Calculated properties

According to LDA, trigonal Ta2CN (P3m1) (remark: doubtful: it includes the strain energy of another functional's geometry) has a formation energy from the elements of -0.6 eV per atom.
At the PBE level, monoclinic HfZr2N3 (C2/m) shows a cell parameter a of 14.12 angstrom, a lattice parameter b of 3.232 angstrom, a c-axis lattice parameter of 6.478 angstrom, a mass per unit volume of 9.298 g cm⁻³, a nearest-neighbor distance averaged over all atoms of 2.265 angstrom and an angle between the a and c axes of the conventional cell of 103.2 deg.
According to r2SCAN, Zr_i⁰ in orthorhombic ordered Zr0.5Ti0.5Si (Pmn21) (32-site supercell) has a near-Fermi-level density of states (DOS, window half-width ≈ 0.4 eV) of 0.357 states/eV per atom.
According to optB88-vdW, Ti4InC2Sb (P-6m2) has a near-Fermi-level density of states (DOS, window half-width ≈ 0.4 eV) of 0.538 states/eV per atom.
At the PBEsol level, rhombohedral BiGaO3 (R32) shows an electron band mass of 0.45 m₀.
According to r2SCAN, a (100)-oriented triclinic BaFe2P2O8 surface (P-1) (film thickness 12.1 Å) has a net magnetization of 0.6 μ_B/atom.
According to PET-OMAD-S (machine-learned potential), C substituting for N (next to 3 Mo and 3 Nb) in Nb2MoN3 (P-6m2) (1 in 12) has a substitutional energy of 0.9 eV.
At the r2SCAN+rVV10 level, monoclinic RuNi3N (C2/m) shows a near-Fermi-level density of states (DOS, window half-width ≈ 0.2 eV) of 0.726 states/eV per atom.
At the PW91 level, a (110)-oriented orthorhombic RuIrNiCu surface (Pmm2) (film thickness 8.7 Å) shows a computed E_g of 0.0 eV.
According to PBE, a (111)-oriented cubic CaF2 surface (film thickness 15.7 Å) has a γ_surf of 0.4 J/m². Measurements on it find a surface energy of 0.45 J/m² (fluorite, single crystal, (111) face, cleavage).
At the r2SCAN level, V_Te⁰ in rhombohedral ordered ZnSe0.5Te0.5 (R3m) (relative to the pure elements, supercell of 28 atoms) (remark: doubtful: it includes the strain energy of another functional's geometry) shows a defect formation energy of 2.8 eV.
According to PBE, Ta_Hf in tetragonal ordered Hf0.25Ti0.75 (P4/mmm) (substituted fraction x = 1/8) has a substitutional energy of 0.1 eV.
At the r2SCAN level, a (001)-oriented rock-salt KF surface (film thickness 10.8 Å) shows a computed E_g of 5.9 eV. As measured, bulk KF (rock salt, Fm-3m) has a band gap of 10.8 eV (mostly low-temperature values).
At the SevenNet-l3i5 (machine-learned potential) level, zinc-blende InP shows a volume of 26 Å³ per atom. Measurements on InP (F-43m) find a volume of 25.03 Å³/atom (diffraction).
According to PBE, Mn_Ti in rhombohedral TiNbCN (R3m) (substituted fraction x = 1/7) has a substitutional energy of 3.2 eV.
At the r2SCAN level, V_In⁰ in monoclinic In2AlPAs2 (Cm) (30-site supercell) (remark: doubtful: the moment doesn't fit the electron count, so bands are partly filled on this k-mesh) shows a M_tot per cell of 1.685 Bohr magnetons and a largest atomic spin magnetic moment of 0.314 Bohr magnetons.